Simulation summary

* Au5Ba [P6/mmm], La_Ba, 1 out of 6: GGA-PBEsol substitution energy -0.01 eV
* Mn2P2As3Br3 [P31m]: vdW-DF-cx density of states within about 0.4 eV of the Fermi energy 0.238 states/eV per atom, electron spin polarization in an energy window around EF 23.42 %, max. atomic spin moment ms 4.064 Bohr magnetons
* TlLi3Te3 [Pm-3m]: r²SCAN E_form -0.61 eV per atom
* NiPd(11-20) slab [R-3m], thickness t = 5.4 Å: GGA-PBE density of states within about 0.2 eV of the Fermi energy 1.807 states/eV per atom, electron spin polarization in an energy window around EF -85.31 %, max. atomic spin moment ms 0.983 Bohr magnetons
* CoLaSi(100) slab [P4/nmm], thickness t = 8.1 Å: vdW-DF-C09 work function 2.76 eV; vs lab value: CoLaSi (P4/nmm): work function 2.7 eV
* hexagonal CdS(10-10) slab, thickness t = 7.1 Å: GGA-PBEsol electron affinity (EA) 4.35 eV; vs lab value: CdS (P63mc): electron affinity 4.5 eV (approximate value)
* Li2HfF6 [P-31m]: GGA-PBEsol (remark: doubtful: it includes the strain energy of another functional's geometry) E_form -3.49 eV per atom
* Ga3Au2Pt [C2]: GGA-PBEsol (remark: doubtful: the k-mesh, or the interpolation on it, may be too coarse) density of states within about 0.4 eV of the Fermi energy 0.281 states/eV per atom
* W2Mo2Se6TeS, sheet: HSE (remark: doubtful) ionization potential 5.62 eV
* Co2NiGe2(11-20) slab [P3m1], thickness t = 5.7 Å: DFT-LDA theoretical E_gap 0.00 eV
* Cr2NiTe4 [C2/m]: MACE-MPA-0 (machine-learned potential) volume per atom 23.0 Å³/atom
* ordered W0.25Mo0.75 [C2/m]: EAM (force field) bulk elastic modulus 295 GPa
* AlInO3 [C2/m]: MACE-MPA-0 (machine-learned potential) elastic Debye temperature θD 512.0 K
* vacancy-ordered double perovskite HfCs2Cl6(111) slab, thickness t = 11.9 Å: GGA-PBEsol ionization potential 6.82 eV
* ordered Mg0.5Cd0.5ZnSiO4 [C2]: DFT-LDA (remark: doubtful: it includes the strain energy of another functional's geometry) excess enthalpy over a mechanical mixture of I212121 CdZnSiO4 and I212121 MgZnSiO4 12.13 meV atom⁻¹
* Ge3As4 [P-43m]: PET-OMAD-S (machine-learned potential) E_form 0.01 eV per atom